compound, symmetry, case, functional, result, measured
Ca3CdF8, Pm-3m, -, r²SCAN, density ρ 4.00 g/cm³; E_hull (compound itself excluded from the hull) 2 meV/atom; cohesive energy per atom 4.99 eV per atom, -
YSc4N5, R-3m, -, r²SCAN, atomic volume 12 Å³/atom, -
monoclinic Sr2Bi3FeO12, C2/m, -, r²SCAN, formation energy per atom -1.5 eV per atom, -
tetragonal W2Tc6ZnSi15, I4mm, -, r²SCAN, B_0 223 GPa, -
Cd2Zn2Te3Se, C2, -, r²SCAN+rVV10, shear modulus μ 19 GPa; tensile modulus 51 GPa, -
orthorhombic BaWS4, Pnma, (001) facet, r²SCAN+rVV10, surface energy per unit area 0.3 J m⁻², -
Tl4Zr2Si3O12, R-3c, -, r²SCAN, magnetic moment 0.0 Bohr magnetons per atom, -
tetragonal CdIn2SnP4, I-42m, -, r²SCAN+rVV10, shear modulus μ 32 GPa; tensile modulus 84 GPa, -
monoclinic TbFeSi2, P21/m, -, r²SCAN, density ρ 6.88 g/cm³; E_hull (compound itself excluded from the hull) -15 meV/atom; DOS at the Fermi level 0.36 per eV per atom, -
orthorhombic LaTi3TaN5, Pmmn, -, r²SCAN, density ρ 7.83 g/cm³; E_hull (compound itself excluded from the hull) 88 meV/atom; cohesive energy per atom 6.67 eV per atom; DOS at the Fermi level 0.31 per eV per atom, -
orthorhombic CuAl2O4, Imma, -, r²SCAN+U, atomic volume 9 Å³/atom, CuAl2O4 (Fd-3m): volume = 9.33 Å³/atom (diffraction)
monoclinic KCuSi10O21, P2/c, -, r²SCAN+rVV10, atomic volume 13 Å³/atom, -